Within HSE06@PBE, GaAl₅P₆ (P3m1, No. 156) is found to have a calculated Eg^dir of 2.952 eV.
Within PET-MAD-S 1.6 (machine-learned potential), Ca3S2Se (P-6m2) is found to have an E_f of -2.4 eV per atom.
InAl (R-3m, No. 166) was studied in DFT (r2SCAN), where its DOS within ~0.2 eV of EF equals 0.403 states/eV per atom and its average electron speed at the Fermi level equals 14.70 10⁵ m/s.
Ta₂NbMoC₃ (R3m, No. 160) (under an applied pressure of 10 GPa) was studied in DFT-PBE, where its DOS within ~0.2 eV of EF equals 0.207 states/eV per atom.
Nb₄C₃Si MAX phase was studied in DFT-PBEsol, where its average volume per atom equals 12 Å³/atom.
Within DFT-PBE, CoRu (R-3m, No. 166) (remark: not the ground state; doubtful) is found to have a spin polarisation in the vicinity of the Fermi level of -4.60 % and a maximum local spin moment of 0.866 μB.
Within PBEsol+D3, GaBP₂ (R3m, No. 160) (-4.5% isotropic strain within the (0001) plane) is found to have a strain energy Es of 45.34 meV per atom and an average in-plane stress (σxx + σyy)/2 (tensile > 0) of -9.501 GPa.
Within DFT-PBEsol, Ga₂TeS (R-3m, No. 166) (lattice parameters set to Hg₂TeS values) is found to have a calculated band gap Eg of 0.0 eV.
Within DFT-PBEsol, a two-dimensional (2D) nanosheet of FeSe (+0.5% in-plane biaxial strain) (remark: doubtful) is found to have a calculated band gap Eg of 0.0 eV.
Within DFT-PBE, Hg₂MoO₄ (I4/mmm, No. 139) is found to have a calculated band gap Eg of 0.0 eV.
Au₂CuGe₃ (P-3m1, No. 164) was studied in SevenNet-l3i5 (machine-learned potential), where its G_Hill equals 8.33 GPa, its Hill-averaged Young's modulus equals 24.19 GPa, its elastic modulus C11 equals 87.63 GPa, its elastic modulus C12 equals 82.04 GPa, its elastic modulus C13 equals 72.21 GPa and its elastic modulus C33 equals 144.0 GPa.
Within DFT-PBE, Ga₄NSb₃ (Amm2, No. 38) is found to have an E_f of 0.1 eV per atom.
CoNi₄Si₁₀ (Immm, No. 71) (+2% uniaxial deformation along [001]) was studied in GFN1-xTB (tight binding), where its average volume per atom equals 15 Å³/atom.
In₂GaAlO₆ (Cm, No. 8) (+2% isotropic strain within the (001) plane) was studied in DFT-PBE, where its average volume per atom equals 13 Å³/atom.
Within optB88-vdW, HfZr2VO8 (I-42m) (remark: doubtful) is found to have a DOS within ~0.4 eV of EF of 0.201 states/eV per atom and a spin polarisation in the vicinity of the Fermi level of 97.33 %.
TiSiO₄ (F-43m, No. 216) (under an applied pressure of 2 GPa) was studied in DFT-PBEsol (remark: doubtful), where its electron effective mass equals 3.48 m0.
Within PBE0@PBE, a two-dimensional (2D) nanosheet of Al₄TeSe₂S (+1% in-plane uniaxial strain perpendicular to the shortest lattice vector) is found to have a calculated band gap Eg of 2.9 eV.
When Si0.5Ge0.5 (diamond-type random alloy, Fd-3m) is measured, the highest zone-centre phonon is 490 cm⁻¹ (film, 300 K, Raman scattering). Within DFT-PBEsol, SiGe (P-6m2, No. 187) (+2% strain along the [11-20] axis, no transverse cell relaxation) (remark: without LO-TO splitting) is found to have a highest-frequency Γ mode without LO–TO splitting of 456 cm^-1.
As measured, GaP (F-43m) has a volume of 20.24 Å³/atom (diffraction). Within rVV10, wurtzite GaP is found to have an average volume per atom of 21 Å³/atom.
Experiment gives unstrained BiFeO3 (R3c) a density of 8.37 g/cm³. Experiment gives unstrained BiFeO3 (rhombohedral, R3c) a = 5.579, c = 13.872 Å (ceramic, traces of Bi2Fe4O9, XRD Rietveld refinement). Within DFT (r2SCAN), rhombohedral BiFeO₃ (R3c, No. 161) (+2% uniaxial deformation along [0001]) (remark: not the ground state) is found to have a lattice parameter a of 5.584 Å, a unit cell dimension c of 14.26 Å, a mass per unit volume of 8.094 g/cm³, a mean nearest-neighbor separation of 2.006 Å, a d_min(Fe–first shell) of 1.940 Å and a maximum distance from Fe to its first-shell neighbors of 2.193 Å.
Within DFT-PBE, HfWAlC (P-6m2) (remark: doubtful: it includes the strain energy of another functional's geometry) is found to have an E_f of -0.4 eV per atom.
Within DFT (LDA), NiW (P4/mmm) (remark: without LO-TO splitting) is found to have a highest-frequency Γ mode without LO–TO splitting of 230 cm^-1.
Within DFT (LDA), CaSn2CdO4 (Pm) is found to have an average volume per atom of 17 Å³/atom.
Cs₆ZnSnS₆ (Cm, No. 8) was studied in DFT-PBEsol (remark: doubtful), where its hole conductivity effective mass (directional harmonic mean) equals 5.958 m0.